DFT results

CHGNet 0.3.0 (machine-learned potential) predicts that LaFeNi₄ (P6̄m2) (biaxial ε_∥ = +1.2%, (112̄0) plane) has a volume of 14.7 Å³/atom.
DFT-PBEsol gives TiV₂NbO₈ (Cmmm) (biaxial ε_∥ = -1%, (001) plane) a volume of 10.3 Å³/atom.
r²SCAN+rVV10 gives Ge3Si (C2/m) (-3% biaxial strain in the (001) plane) an energy relative to the unstrained cell of 22.79 meV/atom and a mean in-plane stress, positive in tension of -5.741 GPa.
DFT-PBE gives a sheet of AuInS2 (on the lattice of AuInSe2) (remark: without LO-TO splitting) a highest zone-center phonon of 281 cm-1.
rSCAN gives ordered Ba₀.₅Sr₀.₅Si₂ (P2/m) (biaxial ε_∥ = +1.5%, (010) plane) a density of states within about 0.2 eV of the Fermi level of 0.223 states/eV per atom.
DFT-PBE gives TaWCN (Pmm2) (-1.5% uniaxial strain along [001]) a longest distance from Ta to its first shell of neighbours of 2.243 Å and a mean transverse strain of 0.339 %.
WC predicts that hcp Y (P63/mmc) has a density of states within about 0.2 eV of the Fermi level of 1.954 states/eV per atom and a mean Fermi velocity of 2.748 10⁵ m/s.
DFT-PBEsol gives NaLiGa₂Te₄ (P4̄2₁m) (remark: doubtful) a lattice constant c of 11.05 Å.
DFT-PBEsol gives B2 MgLa (Pm3̄m) a density of states within about 0.2 eV of the Fermi level of 0.983 states/eV per atom and a mean Fermi velocity of 3.737 10⁵ m/s.
AM05 gives calcite-type VBO3 (R-3c) (spins ferromagnetic) a density of states within about 0.2 eV of the Fermi level of 0.469 states/eV per atom, a spin polarisation near the Fermi level of 100 % and a largest spin moment on one atom of 1.931 μB.
rSCAN gives HInO₂ (Pmn2₁) a calculated smallest direct gap of 2.841 eV. Experimentally, it has an optical gap of 3.7 eV (at an unstated temperature, by diffuse reflectance, on a powder).
GW (G0W0@PBEsol) gives WMoSeTe₃ (P3m1) (biaxial ε_∥ = -0.5%, (0001) plane) a calculated band gap of 1.00 eV.